First-principles data

Compound, Symmetry, experiment, Theory, Remark, Result
TbFeO3, Pnma, "electronic permittivity 4.82 (orthorhombic perovskite, single crystal, along a, 300 K, infrared reflectivity fit)", HSEsol, -, ε_∞ 5.08
PrRu4P12, Im-3, -, vdW-DF2, 4f moments left out, total magnetic moment per atom 0.00 μB/atom
C14 TaMn2, -, "a = 4.864, c = 7.943 Å (C14)", BLYP, -, unit cell dimension a 4.861 angstrom; unit-cell parameter c 8.024 angstrom
fluorite-type SrCl2, -, bulk modulus 34.3 GPa, optB88-vdW, -, bulk modulus 39 GPa
zircon-type HoVO4, -, C11 246.4 GPa, DFT-PBEsol, -, aggregate shear modulus 53.4 GPa; E (polycrystalline average) 143 GPa; Poisson's ratio of a randomly oriented polycrystal 0.336; elastic stiffness constant C11 262 GPa; elastic stiffness constant C12 53.3 GPa; elastic stiffness constant C13 90.5 GPa
trigonal BiTeI, No. 156, "a = 4.31, c = 6.83 Å (CdI2 type (C6))", DFT-r2SCAN, -, unit cell dimension a 4.397 angstrom; unit-cell parameter c 7.270 angstrom
B2 HfCo, -, volume 15.84 Å³/atom (diffraction), DFT-PBE, -, V/N 15.8 A^3/atom
ε-FeSi, No. 198, "shear modulus 116.5 GPa (ultrasonic interferometry with synchrotron X-rays), Young's modulus 310 GPa, C11 316.7 GPa (single crystal, 300 K), C12 113 GPa (single crystal, 300 K)", optB88-vdW, -, aggregate shear modulus 134 GPa; E (polycrystalline average) 330 GPa; Poisson's ratio of a randomly oriented polycrystal 0.234; elastic stiffness constant C11 357 GPa; elastic stiffness constant C12 132 GPa; elastic stiffness constant C13 132 GPa